Computed values

marcasite-type FeSe2 [Pnnm], -1.5% uniaxial strain along [001] / MACE-MPA-0 (machine-learned potential) / lowest Γ-point phonon frequency excluding acoustic modes (imaginary reported as negative) 112.0 1/cm
GaNbC2 [P3m1] / rSCAN (remark: doubtful: it includes the strain energy of another functional's geometry) / ΔH_f 0.3 eV per atom
triclinic KTlAs2F12 [P-1] / PET-MAD-S 1.6 (machine-learned potential) / isotropic shear modulus μ (Hill approximation) 10.26 GPa / Young's modulus (Voigt–Reuss–Hill average) 26.37 GPa / Poisson's ratio (Voigt–Reuss–Hill average) 0.285 / v_L (polycrystal) 2.768 km/s / polycrystalline transverse sound velocity 1.519 km/s / Θ_D (elastic) 206.8 K
trigonal ordered W0.5Mo0.5N [P-3m1], +2% biaxial strain in the (0001) plane, other dimensions held / PBE / density of electronic states g(E) within roughly 0.2 eV on either side of the Fermi level 0.473 states/eV per atom / average electron speed at the Fermi level 6.834 10⁵ m/s / avg. in-plane stress (+ = tension) 14.44 GPa
orthorhombic titanium monosilicide [Cmmm], +1% biaxial strain in the (100) plane / PBEsol / V/N 14 Å³/atom
ZrN [P63/mmc], -1% uniaxial strain along [0001] / r²SCAN / V/N 12 Å³/atom; vs measured: unstrained ZrN (Fm-3m): volume = 11.99 Å³/atom (diffraction)
Al2AsSb [P3m1] / SevenNet-l3i5 (machine-learned potential) / isotropic shear modulus μ (Hill approximation) 23.19 GPa / Young's modulus (Voigt–Reuss–Hill average) 60.90 GPa / elastic tensor component C11 84.71 GPa / elastic tensor component C12 37.11 GPa / elastic tensor component C13 36.94 GPa / elastic tensor component C33 98.07 GPa
NaNbO3 [R3m] / PBEsol / lattice parameter a 5.567 angstrom / c-axis lattice parameter 6.884 angstrom / volumetric mass density 4.419 g/cm3 / average nearest-neighbour interatomic distance 2.004 angstrom / shortest Na–neighbor distance in the first coordination shell 2.524 angstrom / d_max from Na to its first coordination shell 2.524 angstrom; vs measured: NaNbO3 (orthorhombic, Pbcm): density = 4.55 g/cm³
monoclinic Zr2CoNaF11 [C2/m], +1% uniaxial strain along [010] / PET-OMat-S (machine-learned potential) / V/N 15 Å³/atom; vs measured: unstrained Zr2CoNaF11 (C2/m): volume = 13.98 Å³/atom (293 K, diffraction)
rhombohedral ordered CdSe0.5Te0.5 [R3m] / r²SCAN / V/N 32 Å³/atom
beta-titanium tribromide, +3.6% biaxial strain in the (0001) plane / LDA / magnetization M 0.0 μB/atom
ordered Hf0.5Zr0.5Se2, atomically thin sheet, +3% uniaxial strain along a shortest lattice vector / r²SCAN / calculated VBM–CBM gap 0.9 eV